Simulation summary

Crystal  Symmetry  System  Method  Remark  V/N [Å³/atom]  experimental value
NaKTl2Br4  Cmmm  -  r²SCAN  -  35  -
ScNiGe  Pnma  -  r²SCAN  -  15  -
Cd4HgSe2Te3  Imm2  -  AM05  -  33  -
BaMoBiO6  P312  -  r²SCAN  -  17  -
Heusler VRu2Si  -  -  HSE  not the ground state  13  -
Y2CN2O2  P63/mmc  -  SevenNet-l3i5 (machine-learned potential)  -  14  -
CaSn2  P-3m1  +4.5% strain applied along the [11-20] axis  LAK  -  32  -
BaSrLa4Cd2O10  I422  -  GGA-PBEsol  -  16  -
MoIrGeSi  P4mm  -  PET-OMat-S (machine-learned potential)  -  14  -
AgY2ScC  P4/mmm  -  GGA-PBEsol  -  21  -
Co2PtNi  I4/mmm  -1% isotropic strain within the (100) plane  EAM (force field)  -  12  -
SiO2  I-42d  +1% strain applied along the [110] axis  r²SCAN  -  15  unstrained SiO2 (P3221): volume = 12.57 Å³/atom (diffraction)
MAX-phase Zr2InN  -  -  rev-vdW-DF2  -  17  -
WV2C3  Cm  -  GGA-PBEsol  -  9  -
CdCo2O3  P3m1  -  r²SCAN  not the ground state  13  -
SrGaN  P4/nmm  -  GGA-PBEsol  -  18  -